Calculated properties

We ran r2SCAN on LiAuGe2Cl6 (space group P1) (remark: with a line 79% as strong at 227 cm⁻¹) and found that its position of the strongest Raman peak between 120 and 400 cm⁻¹ is 220 1/cm.
When the (10-12) face of hexagonal Ga2Y (space group P6/mmm) is calculated with r2SCAN, the surface energy γ is 1.39 J/m².
We ran r2SCAN with spin-orbit coupling on chalcopyrite As2CdGe and found that its E_inv (r2SCAN, negative for inverted bands) is 0.13 eV.
When monoclinic CdCu2GeO4 (space group P2/m) is calculated with HSE06+D3, the calculated bandgap energy is 1.87 eV.
When orthorhombic BiBrCdO2 (space group Pnma) is calculated with HSE06+D3, the E_f is -1.14 eV per atom.
We ran r2SCAN+rVV10 on the (0001) face of trigonal GeLuSe3 (space group P-31m) and found that its surface energy γ is 0.13 J/m².
We ran r2SCAN on La2NiS (space group Cmcm) and found that its shear modulus μ is 23 GPa and its elastic modulus is 61 GPa.
We ran r2SCAN on hexagonal AuPSi (space group P6_3mc) and found that its ρ is 6.97 g/cm^3, its ΔE vs. competing phases is -112 meV/atom and its energy of cohesion is 4.06 eV per atom.
In experiments on CaS (Fm-3m), the band gap is 4.43 eV (roughly, an indirect gap between Γ and X, at an unstated temperature). We ran r2SCAN on B1 CaS and found that its calculated bandgap energy is 2.81 eV.
When tetragonal Cu2Ge2Y (space group I4/mmm) (spin-orbit: if heavy) is calculated with phonons alone in r2SCAN, at 300 K, the ρ_ph(300 K) is 14.07 micro-ohm cm and the electronic mean free path ℓ at T = 300 K from r²SCAN, with any spin–orbit coupling correction included is 13.9 nm.
When monoclinic BeGe4O9 (space group C2/m) (temperature: 300) is calculated with HSE06, the isotopically pure mean κ_L at 300 K (HSE06, BTE) is 28.71 W/m-K, the τ_4ph⁻¹/τ_tot⁻¹ for heat-carrying phonons at T = 300 K (HSE06, Boltzmann equation) is 3.1 % and the thermal-conductivity-weighted median phonon mean free path at 300 K from HSE06 BTE calculations is 54.2 nm.
We ran r2SCAN+U on monoclinic Cu2Nb2O11Ta2 (space group C2/c) (temperature: 300) and found that its lattice thermal conductivity along the c axis at 300 K (BTE, r2SCAN+U) is 3.13 W/m-K.